NaCl-type UAs, (001)-oriented surface, slab thickness = 14.2 Å by GGA-PBEsol => calculated E_gap 0.0 eV; vs experiment: bulk UAs (Fm-3m): band gap 0 eV (a metal, no gap)
Sc₆SnGeN [#216] by HSE => calculated E_gap 0.0 eV
MgZnTe₂ [#33], (010)-oriented surface, slab thickness = 13.3 Å by HSE => calculated E_gap 3.1 eV
Ca₂MgRh₂ [#127], (100)-oriented surface, slab thickness = 10.4 Å by DFT-LDA => calculated E_gap 0.0 eV
Ru₂CuAl₃, (010)-cut slab, t_film ≈ 12 Å, surface ∥ parent {110}_cubic by r²SCAN => calculated E_gap 0.0 eV
Pd₂AuCu₂ [#12] by HSE => calculated E_gap 0.0 eV
TiNiGe₂ [#129], (101)-oriented surface, slab thickness = 10.1 Å by HISS => calculated E_gap 0.0 eV
BaIrRhB2 [I-4m2], (100) surface, 3.9 Å film by r²SCAN => calculated E_gap 0.0 eV
VMo2B2 [P4/mbm], (101) surface, 6.9 Å film by r²SCAN => calculated E_gap 0.0 eV
RhPt [#166] by HSE => calculated E_gap 0.0 eV
In₄GaAs₅ [#82], (100)-oriented surface, slab thickness = 19.0 Å by r²SCAN => calculated E_gap 1.0 eV; vs experiment: In0.8Ga0.2As (alloy, zinc blende, F-43m): band gap 0.52 eV (film, 300 K, photoluminescence)
Ta₃S₄ [#176] by GGA-PBEsol => calculated E_gap 0.0 eV